First-principles data

TiBiS2 in P-6m2, +3.6% shear strain between [11-20] and [0001]
functional: GGA-PBEsol
remark: doubtful
average electron speed at the Fermi level: 4.323 10⁵ m/s

Cs2SrCd2S4 in C2/m
functional: r²SCAN
static relative permittivity: 9.6

Ba$_2$SeTe in #166
functional: AFQMC
cohesive energy E$_c$: 4.423 eV/atom

B19 MoRh, [100]–[001] shear strain: +1.5%
functional: HSE
lowest Γ-point phonon frequency excluding acoustic modes (imaginary reported as negative): 125.2 cm^-1

Sn4TeSeS6 in R3m
functional: PET-OMAD-S (machine-learned potential)
B$_0$: 37 GPa

Al$_3$Rh$_3$NiPd$_2$Zn$_3$ in #44
functional: MACE-MPA-0 (machine-learned potential)
enthalpy of formation: -0.72 eV/atom

strontium bismuth bromide (Sr$_3$BiBr$_3$) in #221
functional: r²SCAN
electron effective mass: 0.40 m0

Cd$_5$SSe$_4$ in #82
functional: HSE
computed band gap E$_g$: 1.61 eV

NbRuRhCu in Pmmm
functional: GGA-PBEsol
enthalpy of formation: -0.23 eV/atom

Ag2CdVTe4 in I-42m
functional: HSE03
computed band gap E$_g$: 0.00 eV

magnesium gold oxide (MgAu$_2$O$_4$) in #88
functional: optPBE-vdW
computed minimum direct band gap: 1.449 eV

Ni3CuPt2 in C2/m
functional: HSE
average volume per atom: 13.1 Å3/atom

TaSi$_2$ (tantalum disilicide) in #129, lattice fixed to that of TaGe$_2$
functional: LDA
average DOS within approximately ±0.2 eV of the Fermi level: 0.448 states/eV per atom

Ge$_5$Si in #156, under uniaxial strain of -0.8% in the [0001] direction
functional: r2SCAN-L
strain-induced change in total energy: 1.015 meV per atom
uniaxial tensile stress (negative in compression): -1.115 GPa

barium copper phosphide (BaCuP) in #109
functional: vdW-DF2
enthalpy of formation: -0.82 eV/atom

intermetallic TiRuNiAl in #99
functional: HSE
computed band gap E$_g$: 0.00 eV

RbKTl$_2$Br$_2$Cl$_2$ in #10
functional: GGA-PBEsol
average volume per atom: 34.6 Å3/atom

WTiSiGe$_3$ in #8
functional: PET-OMAD-S (machine-learned potential)
remark: without LO-TO splitting
ω$_{max}$(Γ): 307 cm^-1

WSn3S6Te2 in P3m1, on the lattice of WMo3S6Te2
functional: r2SCAN+rVV10
remark: without LO-TO splitting
ω$_{max}$(Γ): 408 cm^-1

AlNbO$_4$ (aluminum niobate) in #13
functional: MS0
average volume per atom: 10.0 Å3/atom

ZrO$_2$ (zirconia) in #137, under uniaxial strain of +2% in the [100] direction
functional: TM
strain-induced change in total energy: 3.091 meV per atom
uniaxial tensile stress (negative in compression): 4.388 GPa

cadmium mercury zinc sulfide (CdHgZn$_2$S$_4$) in #8
functional: PBEsol+D3(BJ)
harmonic mean of the directional hole effective masses: 0.297 m0

Ti3C2Ta in P63/mmc
functional: GGA-PBEsol
B$_0$: 191 GPa

intermetallic WMoRu$_2$ in #47
functional: PET-OMAD-S (machine-learned potential)
B$_0$: 302 GPa

magnesium cadmium mercury telluride (Mg$_3$Cd$_2$HgTe$_6$) in #156
functional: HSE
computed band gap E$_g$: 1.34 eV

Hg$_8$SeTe$_7$ in #156
functional: HSE
average volume per atom: 34.7 Å3/atom

intermetallic Co$_2$Al$_3$RuCu$_2$ in #107
functional: optB86b-vdW
remark: doubtful: it includes the strain energy of another functional's geometry
formation energy referenced to the P4/mmm phases of CoRu$_2$Cu and CoAl$_2$Cu: 29.67 meV per atom

BiNbO$_4$ (bismuth niobate) in #8
functional: MACE-MPA-0 (machine-learned potential)
remark: without LO-TO splitting
ω$_{max}$(Γ): 713 cm^-1
experimental value: BiNbO4 (Pnna): highest zone-centre phonon = 894 cm⁻¹ (powder, Raman scattering at room temperature)

Zn$_2$SSe in #115
functional: PET-OMat-S+D3(BJ) (machine-learned potential)
structural energy difference relative to the P3m1 form: -5.92 meV per atom

InGaSSe$_2$ in #9, (010) biaxial strain, ε = -0.5%
functional: vdW-DF
strain-induced change in total energy: 0.284 meV per atom
average of the two in-plane principal stresses (tension taken as positive): -0.282 GPa

LaNi4Ge in Cmmm
functional: r2SCAN+rVV10
computed band gap E$_g$: 0.00 eV

cobalt hafnium silicide (Co$_2$HfSi$_2$) in #139, (100) biaxial strain, ε = +1.5%
functional: r2SCAN+rVV10
average volume per atom: 13.2 Å3/atom